Ga2SbAs (I-42d)
functional: HSE06
calculated band gap: 1.1 eV
measured: GaAs0.5Sb0.5 (alloy, F-43m): band gap 0.81 eV

WPtAg (P4/nmm), no spin
functional: r2SCAN
density: 16.83 g/cm³
cohesive energy: 5.63 eV/atom
states at Fermi level: 0.397 per eV per atom

RuIrSiP (P21/c), (100) surface
functional: r2SCAN
surface energy: 1.3 J/m²

ScHf2Ge4VSe12 (C2)
functional: r2SCAN+rVV10
largest atomic moment: 1.80 μB
magnetisation: 0.00 T
size of the spin polarisation at Fermi level: 0.00 %
lead of parallel spins over the best other order: -39 meV per magnetic atom

BaGe2 (P4_332)
functional: PBEsol
bulk modulus: 48 GPa

SnSiO4 (Cmcm), (112) surface
functional: PBEsol
ionization potential: 7.4 eV

MgZnAs2 (P2_1/c)
functional: r2SCAN+rVV10
volume: 20 Å³ per atom

La2CuSiI (P6_3/mmc)
functional: r2SCAN
volume: 27 Å³ per atom

Cu15O8(21-31) surface (R-3m)
functional: r2SCAN
surface energy: 0.8 J/m²

B7O2N5F2 (P21/m)
functional: r2SCAN+rVV10
volume: 10 Å³ per atom

K9Sb3H5Br (P1)
functional: r2SCAN+rVV10
formation energy: -0.6 eV per atom

Ho2CrO6 (C2/c)
functional: r2SCAN
bulk modulus: 134 GPa

CoGe (Pnma)
functional: HSE06
calculated least direct gap: 1.23 eV
calculated band gap with spin-orbit coupling: 1.15 eV
measured: CoGe (P213): band gap 0 eV (metallic, no gap)

Hf2ZrO6 (Pbcn)
functional: HSE06
calculated band gap: 6.2 eV

Bi2OF4(110) surface (C2/c)
functional: r2SCAN+rVV10
ionization potential: 7.3 eV

BaPd4Ge12 (Im-3)
functional: r2SCAN
net magnetic moment: 0.0 μB per atom

HfNi3 (I4/mmm)
functional: r2SCAN
shear modulus: 86 GPa
Young's modulus: 226 GPa

Al39AsP40(20-1) surface (Cm)
functional: r2SCAN
remark: perhaps lowered by a distortion
surface energy: 1.1 J/m²

Zr15WO9N16 (R3)
functional: PBEsol
volume: 12 Å³ per atom

LiInS2(10-14) surface (R-3m)
functional: r2SCAN+rVV10
ionization potential: 5.9 eV

(C2F4)5(C2IF3) (P1)
functional: rev-vdW-DF2
formation energy: -1.1 eV per atom

Ti2Mo3Al (P-3m1)
functional: r2SCAN
remark: the magnetic order is undecided
net magnetic moment: 0.1 μB per atom

InAlF4 (Pnma)
functional: DD-r2SCANH with spin-orbit coupling
calculated band gap: 4.0 eV

FeB3 (P-6m2)
functional: r2SCAN
bulk modulus: 235 GPa